{"compound": "Cd3AsBr2Cl", "space_group": "Pm", "system": "on the lattice of Cd3SbBr2Cl", "method": "PBEsol", "average nearest-neighbor distance [Å]": 2.618, "⟨d⟩ from the As site to its 4 NNs [Å]": 2.593}
{"compound": "Hf3RuCN3", "space_group": "Pm-3m, cubic", "method": "PBEsol", "density of electronic states g(E) within roughly 0.2 eV on either side of the Fermi level [states/eV per atom]": 0.414, "G_VRH [GPa]": 153.3, "Young's modulus E in the Hill approximation [GPa]": 389.1, "C11 [GPa]": 613.6, "C12 [GPa]": 114.4, "C44 [GPa]": 109.4}
{"compound": "NbNiPt", "space_group": "C2/c, monoclinic", "system": "+3% biaxial strain in the (001) plane", "method": "PET-MAD-S 1.6 (machine-learned potential)", "lowest Γ-point phonon frequency excluding acoustic modes (imaginary reported as negative) [cm^-1]": 78.50}
{"compound": "ZrHgS2", "space_group": "R-3m", "method": "LAK", "computed E_gap [eV]": 0.47}
{"compound": "MgAuAgIn", "space_group": "F-43m, cubic", "method": "MACE-MPA-0 (machine-learned potential)", "remark": "without LO-TO splitting", "highest-frequency Γ mode without LO–TO splitting [cm^-1]": 185}
{"compound": "ScInAl2N4", "space_group": "C2/m, monoclinic", "method": "r2SCAN", "lowest Γ-point phonon frequency excluding acoustic modes (imaginary reported as negative) [cm^-1]": 169.8, "lattice thermal conductivity at 300 K, averaged over x, y and z [W m-1 K-1]": 12.59, "mean κ_lat of the monoisotopic crystal at T = 300 K [W m-1 K-1]": 12.60}
{"compound": "MgSc3O", "space_group": "Pm-3m, cubic", "method": "r2SCAN-L", "computed E_gap [eV]": 0.00}
{"compound": "InGa4Sb5", "space_group": "R3m", "system": "at 3 GPa", "method": "PBEsol", "computed E_gap [eV]": 0.00}
{"compound": "Li2BeZnSb2", "space_group": "P-4m2, tetragonal", "method": "SOGGA", "computed E_gap [eV]": 0.63}
{"compound": "NaCl-type GaP", "method": "PBEsol", "remark": "without LO-TO splitting", "highest-frequency Γ mode without LO–TO splitting [cm^-1]": 167, "observed": "GaP (zinc blende, F-43m): highest zone-centre phonon = 367 cm⁻¹ (Raman spectroscopy)"}
{"compound": "Ga2Al2B3P7", "space_group": "I-4m2, tetragonal", "method": "PET-OMAD-S (machine-learned potential)", "bulk modulus B_0 [GPa]": 109}
{"compound": "HfZr2S3Te3", "space_group": "Cm, monoclinic", "method": "HSE06+D3(BJ)", "computed E_gap [eV]": 0.00}